## tetragonal Zn₂SeO [P4̄m2]
LAK results
computed minimum direct energy gap: 1.125 eV

## tetragonal InAl₄As₄Sb [I4̄m2], pressurized to 8 GPa
LDA results
computed minimum direct energy gap: 0.928 eV

## monoclinic MgCuGaTe₃ [Cm]
B1WC results
computed minimum direct energy gap: 1.271 eV

## monoclinic Cs₄Li₃AgTi₂Te₈ [C2]
B3LYP results
computed minimum direct energy gap: 2.664 eV

## monoclinic C₈H₈N₄O₂ [P2₁/c], pressurized to 1.5 GPa
r2SCAN+D3(BJ)-ATM results
computed minimum direct energy gap: 4.628 eV

## Pb3CdS4 [P-43m]
GW (G₀W₀@HSE06) results
computed minimum direct energy gap: 2.137 eV
median optical excitation energy: 5.386 eV

## BaSn2Te3 [P-3m1], +2.4% uniaxial strain along [0001]
PBE0 results
computed minimum direct energy gap: 1.392 eV

## orthorhombic CH₃SiNO [Pnma], pressurized to 6 GPa
HSE06+D3(BJ) results
computed minimum direct energy gap: 6.593 eV

## orthorhombic benzene (C₆H₆)
LDA results
computed minimum direct energy gap: 4.389 eV
experiment: band gap = 8.0 eV (upper end of the quoted range of measured gaps)

## rhombohedral C₃H₁₂AlN [R3m]
revPBE0 results
computed minimum direct energy gap: 7.713 eV

## cubic Pb₆SiO₈ [F4̄3m]
B3LYP results
computed minimum direct energy gap: 3.872 eV

## monoclinic C₆H₈Cl₂N₂Ni [P2/c], pressurized to 1.5 GPa
B3LYP results
computed minimum direct energy gap: 3.734 eV

## ZrS2 [P63mc], -0.5% biaxial strain in the (0001) plane
DSH results
computed minimum direct energy gap: 2.738 eV

## orthorhombic Ga₂Al₃PAs₄ [Imm2], at the lattice parameters of In₂Al₃PAs₄
HSE03 results
computed minimum direct energy gap: 1.458 eV

## orthorhombic Sb₄N₆S [Pnnm]
DD-r2SCANH results
computed minimum direct energy gap: 2.209 eV

## monoclinic C₁₄H₄S₁₂ [P2₁], ε_[100] = -2.4%, uniaxial
HSE06+D3 results
computed minimum direct energy gap: 2.175 eV